C18H16N2S4 in P-1 by HSE06+D3 => effective mass of electrons 1.04 m_0
triclinic Si6CSn4Ge in P1, #1, biaxial ε∥ = -1.5%, (010) plane by LDA => calculated VBM–CBM gap 0.00 eV
rhombohedral La3Au3Bi2AsH3 in R3, #146 by HSE06 (remark: doubtful: it includes the strain energy of another functional's geometry) => E_f -0.78 eV/atom
tetragonal Rh5Fe in P4/mmm, #123 by LDA (remark: not the ground state) => calculated VBM–CBM gap 0.00 eV
orthorhombic ZnTe in Pnma, #62, 2 GPa by PET-OMAD-S+D3(BJ) (machine-learned potential) => mean atomic volume 24.7 Å³ per atom [experimental value: ZnTe (F-43m) at ambient pressure: volume 28.08 Å³/atom (diffraction)]
MgZn5O6 in C222 by PET-OMAD-S (machine-learned potential) => mean atomic volume 11.8 Å³ per atom
rhombohedral ScInTe2 in R-3m, #166 by HISS => mean atomic volume 31.1 Å³ per atom
tetragonal HfAg in P4/nmm, #129 by LDA => calculated VBM–CBM gap 0.00 eV